Simulation summary

formula  space group  case  method  remark  calculated VBM–CBM gap [eV]  lab value
trigonal WSeTe  P3m1, No. 156  -  rev-vdW-DF2  -  0.00  -
monoclinic C$_{6}$HF$_{5}$O  Cc, No. 9  -1% strain applied along the [100] axis  HSE06+D3(BJ)  -  4.33  -
tetragonal Pb$_{4}$CdSe$_{5}$  I4/mmm, No. 139  -  PBEsol  -  0.15  -
tetragonal RbKTiCl$_{6}$  I$\bar{4}$, No. 82  -  RS-DDH+SOC  -  4.69  -
trigonal Sc$_{3}$UCo$_{6}$Ge$_{2}$  P3m1, No. 156  +3% equibiaxial strain in (0001)  PBEsol  -  0.00  -
rhombohedral PtAl$_{2}$SnO$_{6}$  R3, No. 146  -  MGGAC  -  0.00  -
orthorhombic MnFePtNi$_{5}$  Amm2, No. 38  +3% strain applied along the [100] axis  PBEsol+DMFT  -  0.00  -
monoclinic C$_{26}$H$_{16}$O$_{2}$  P2$_{1}$/c, No. 14  +3% equibiaxial strain in (010)  non-SCC DFTB+LJ (tight binding)  -  2.50  -
monoclinic CoGeO$_{2}$  Cm, No. 8  lattice parameters set to MnGeO$_{2}$ values  r2SCAN+rVV10  -  0.00  -
monoclinic ZrNbCu$_{2}$Sn$_{4}$  Cm, No. 8  under an applied pressure of 4 GPa  HSE06  -  0.00  -
monoclinic CuF$_{3}$  C2/m, No. 12  -  LMBJ  -  4.07  -
orthorhombic CaB$_{4}$O$_{7}$  Cmcm, No. 63  -  PBEsol  -  6.63  -
C9H5N  P-1  -  B3LYP  -  4.26  -
rhombohedral Zr$_{3}$Ta$_{4}$C$_{7}$  R3m, No. 160  biaxially strained by -4.5% in the (0001) plane, cell otherwise fixed  r²SCAN  -  0.00  -
FeCo2Al  P4/mmm  -  PBEsol+DMFT  -  0.00  -
orthorhombic Pt$_{5}$Al$_{6}$  Immm, No. 71  -  r2SCAN+rVV10  -  0.00  -
tetragonal Mn$_{2}$Fe$_{5}$In  I4/mmm, No. 139  lattice parameters set to Mn$_{2}$Fe$_{5}$Al values  optB88-vdW  -  0.00  -
trigonal GaAl$_{3}$NAs$_{3}$  P3m1, No. 156  -  M06  -  0.86  -
monoclinic CuHg$_{2}$InS$_{4}$  Cm, No. 8  -2.4% equibiaxial strain in (100)  HSE06  -  0.64  -
monoclinic Hf$_{2}$MoWO$_{10}$  Pm, No. 6  -  HSE06@PBE  -  2.62  -
CuAgGa4As2Te4  C222  at 8 GPa  mTASK  -  1.18  -
half-Heusler TaIrGe  -  -  HISS  -  1.93  band gap 1.64 eV (cubic half-Heusler (LiAlSi-type), ceramic, 300 K, UV-vis diffuse reflectance)
tetragonal BaLuCuCoO$_{5}$  P4mm, No. 99  -  HSE06  doubtful: the run may have ended in a false, metastable or unconverged electronic or spin state  0.00  -
La2NiZnO6  C2/m  -  vdW-DF3-opt2  -  0.91  -
CaLaSe2  P4/mmm  +1.5% biaxial strain in the (001) plane, other dimensions held  PBEsol+SOC  -  0.00  -
tetragonal VCoGe$_{2}$  P4/nmm, No. 129  -1% equibiaxial strain in (001)  HISS  -  0.00  -
orthorhombic CaSc$_{2}$O$_{4}$  Pnma, No. 62  -  HSE06  -  5.22  -
cubic Cu$_{7}$Cd  Fm$\bar{3}$m, No. 225  under an applied pressure of 10 GPa  HSE06  -  0.00  -
Ti4CrN4  I4/m  -  HISS  -  0.00  -
NbS2  R-3m  -  HSE06+D3(BJ)  -  0.00  NbS2 (phase not stated): band gap 0 eV (a metal, no gap)
tetragonal LiAg$_{2}$TaSe$_{4}$  I$\bar{4}$, No. 82  -  evGW0@r2SCAN  -  2.28  -
A15 V$_{3}$Sn  -  -  BEEF-vdW  -  0.00  band gap 0 eV (A15, a metal, no gap)